First-principles data

According to GGA-PBEsol, a (311)-oriented surface of CrIr₃ (Pm3̄m, no. 221) (6.8 Å film) has a net magnetic moment μ of 0.42 μ_B/atom.

According to GGA-PBEsol, a (100)-oriented surface of Pu₂Pt₂In (P4/mbm, no. 127) (7.6 Å film) (remark: not the ground state) has a net magnetic moment μ of 2.17 μ_B/atom.

According to DFT-LDA, a thin (111)-oriented layer of Pt (about 9 Å thick, with Co for the outermost Pt) has a net magnetic moment μ of 1.14 μ_B/atom.

According to WC, PtPd3Ni4 (I4/mmm) has a net magnetic moment μ of 0.53 μ_B/atom.

According to HSE06 hybrid DFT, a (110)-oriented surface of TiAu₃Zn₂ (P4/mmm, no. 123) (10.8 Å film) has a net magnetic moment μ of 0.22 μ_B/atom.

According to DFT-LDA, RuCoCu2 (P4/mmm) has a net magnetic moment μ of 0.47 μ_B/atom.

At the r2SCAN+SOC level, the (110) surface of Zr2TiAl (Fm-3m) (4.8 Å film) shows a net magnetic moment μ of 0.99 μ_B/atom.

According to HSE06 hybrid DFT, RuNi4Ag3 (P1) has a net magnetic moment μ of 0.69 μ_B/atom.

At the GGA-PBEsol level, a (100)-oriented surface of KFeAs (P4/nmm, no. 129) (9.6 Å film) shows a net magnetic moment μ of 0.49 μ_B/atom.

According to HISS, TbTaO₄ (C2/c, no. 15) has a net magnetic moment μ of 1.00 μ_B/atom.

According to HSE06 hybrid DFT, a (112̄0)-oriented surface of CoPdNi₂ (R3m, no. 160) (3.8 Å film) (remark: doubtful: the run may have ended in a false, metastable or unconverged electronic or spin state) has a net magnetic moment μ of 1.07 μ_B/atom.

According to HSE06 hybrid DFT, V₂Se₃ (P1̄, no. 2) (remark: not the ground state) has a net magnetic moment μ of 0.80 μ_B/atom.

At the N12 level, a (110)-oriented surface of M-type GdTaO₄ (14.4 Å film) shows a net magnetic moment μ of 1.17 μ_B/atom.

According to PBEsol+SOC, Ti₂VSe₆ (C2/m, no. 12) has a net magnetic moment μ of 0.11 μ_B/atom.

According to r2SCAN meta-GGA, Rh3Co7 (Amm2) has a net magnetic moment μ of 1.54 μ_B/atom.

At the vdW-DF2 level, a (010)-oriented surface of double perovskite In₂MnNiO₆ (10.6 Å film) shows a net magnetic moment μ of 0.50 μ_B/atom.

At the GGA-PBEsol level, a (110)-oriented surface of Fe₃Al₅ (P4/mmm, no. 123) (8.3 Å film) shows a net magnetic moment μ of 0.31 μ_B/atom.

According to r2SCAN meta-GGA, Mn₃Ir (Fm3̄m, no. 225) has a net magnetic moment μ of 3.02 μ_B/atom.

According to r2SCAN+rVV10, a (110)-oriented surface of Zr₅Fe₄Co (P4/mmm, no. 123) (8.8 Å film) has a net magnetic moment μ of 0.47 μ_B/atom.

According to r2SCAN meta-GGA, CrNi5 (Amm2) (remark: doubtful) has a net magnetic moment μ of 0.71 μ_B/atom.

According to r2SCAN meta-GGA, Co₃GaAl₂Zn (C2/m, no. 12) (remark: doubtful) has a net magnetic moment μ of 0.08 μ_B/atom.

At the GGA-PBEsol level, a (110)-oriented surface of Fe₂CoPd₃ (P4/mmm, no. 123) (7.5 Å film) shows a net magnetic moment μ of 1.51 μ_B/atom.

According to PBEsol+SOC, Ce2YCd9 (Immm) has a net magnetic moment μ of 0.15 μ_B/atom.

According to HSE06 hybrid DFT, Ba₆FeCoC₈ (P1̄, no. 2) has a net magnetic moment μ of 0.10 μ_B/atom.

According to GGA-PBEsol, Fe₅Co₂Ni₅ (C2/m, no. 12) has a net magnetic moment μ of 1.61 μ_B/atom.

At the r2SCAN meta-GGA level, Fe₂PtB₂ (P4/mbm, no. 127) shows a net magnetic moment μ of 1.09 μ_B/atom.

At the r2SCAN meta-GGA level, Ti₄TaFe₅ (P4/mmm, no. 123) (remark: doubtful) shows a net magnetic moment μ of 0.11 μ_B/atom.

At the TASK level, LiFeHf₂O₆ (R3, no. 146) shows a net magnetic moment μ of 0.50 μ_B/atom.

At the r2SCAN+rVV10 level, a (010)-oriented surface of NaMn₃O₆ (C2/m, no. 12) (12.6 Å film) shows a net magnetic moment μ of 0.93 μ_B/atom.

According to r2SCAN meta-GGA, a (101̄0)-oriented surface of PdNi₅ (P3̄m1, no. 164) (4.4 Å film) has a net magnetic moment μ of 0.79 μ_B/atom.

According to r2SCAN meta-GGA, the (100) surface of YFeIrSi2 (I-4m2) (6.0 Å film) has a net magnetic moment μ of 0.54 μ_B/atom.

At the WC level, hexagonal FeGe (P6/mmm, no. 191) shows a net magnetic moment μ of 0.63 μ_B/atom. In the lab, FeGe (cubic B20, P213) shows a saturation moment per atom of 0.5 μB.